Simulation summary

* potarite (PdHg): r²SCAN volume 17.7 Å^3/atom; vs measured: volume = 16.95 Å³/atom (diffraction)
* ZnGa2S4 in P-3m1, on the lattice of ZnIn2S4: PBEsol+D3(BJ) computed bandgap 0.25 eV
* VTi2Si3C6 in P3m1, +2% uniaxial strain along [11-20]: r²SCAN cell length a 3.170 Å, c-axis length 15.77 Å, volumetric mass density 3.622 g/cc, mean nearest-neighbour (NN) spacing 1.921 Å, shortest Si–neighbor distance in the first coordination shell 1.884 Å, longest Si bond length in the first coordination shell 1.941 Å
* Rb3K2LiBi2 in R-3m: r²SCAN electron band mass 0.13 m_0
* Pb6CdSnSe8 in P2/m: BEEF-vdW volume 29.8 Å^3/atom
* Ge2Cd2STe3 in P4/mmm: PBEsol ΔH_f -0.20 eV/atom
* Mg2Ti4CN in P-3m1, -3% uniaxial strain along [0001]: r²SCAN computed bandgap 0.00 eV
* TaW7 in P4/mmm: EAM (force field) lowest Γ-point phonon frequency excluding acoustic modes (imaginary reported as negative) 125.2 1/cm
* SnSc6Te10 in R-3m, +3% biaxial strain in the (0001) plane: HSE06+D3 computed E_g^dir 1.355 eV, ΔE vs. the undeformed cell 13.58 meV/atom, direction-averaged in-plane stress σ_ip (positive for tension) 2.286 GPa
* Pt2Cu2Zn in R-3m: WC (remark: doubtful: it includes the strain energy of another functional's geometry) ΔH_f -0.11 eV/atom
* Ti3Pd3Ge2Si in Imm2: SevenNet-l3i5 (machine-learned potential) isotropic shear modulus μ (Hill approximation) 36.74 GPa, Young's modulus (Voigt–Reuss–Hill average) 100.9 GPa, Voigt-Reuss-Hill Poisson ratio ν_VRH 0.373, aggregate compressional wave velocity V_P 5.195 km/s, transverse wave speed c_T in a polycrystalline solid 2.340 km/s, Debye temperature from elastic wave velocities 302.6 K
* TaRuCo2 in I4/mmm: PET-OMat-S (machine-learned potential) bulk modulus B 231 GPa
* Na2TlFeO4 in P2/m: PBEsol ΔH_f -1.23 eV/atom
* TiCrAlC in P-3m1: LDA ΔH_f -0.50 eV/atom
* WMo2Te6 in C2/m: HSE06 electronic DOS in a window of about ±0.2 eV centered on the Fermi energy 0.407 states/eV per atom
* BaSrZrTiO6 in F-43m, +4.5% uniaxial strain along [001]: PBEsol+U electron band mass 0.61 m_0
* C7Cl5N in Pc: LDA (remark: doubtful: it includes the strain energy of another functional's geometry) ΔH_f 0.10 eV/atom
* TaAu2 in Immm: vdW-DF-cx (remark: doubtful: it includes the strain energy of another functional's geometry) ΔH_f -0.09 eV/atom
* NbZrCoSi2 in C2/m: PET-OMat-S (machine-learned potential) lowest Γ-point phonon frequency excluding acoustic modes (imaginary reported as negative) 126.3 1/cm
* NbCrN in P4/nmm, +0.8% biaxial strain in the (100) plane: PBEsol electronic DOS in a window of about ±0.2 eV centered on the Fermi energy 0.377 states/eV per atom, ΔE vs. the undeformed cell 2.198 meV/atom, direction-averaged in-plane stress σ_ip (positive for tension) 4.242 GPa
* Zr5C4O in Immm: OFR2 volume 12.8 Å^3/atom
* HfSi5N8 in I-4, +3% biaxial strain in the (001) plane: HSE06 cell length a 6.847 Å, c-axis length 6.313 Å, volumetric mass density 4.835 g/cc, mean nearest-neighbour (NN) spacing 1.763 Å, shortest N–neighbor distance in the first coordination shell 1.713 Å, longest N bond length in the first coordination shell 1.834 Å
* Zr4Cu3 in I4/mmm: PBEsol ΔH_f -0.13 eV/atom
* La2BiSbO4Te2 in Amm2: r²SCAN volume 20.8 Å^3/atom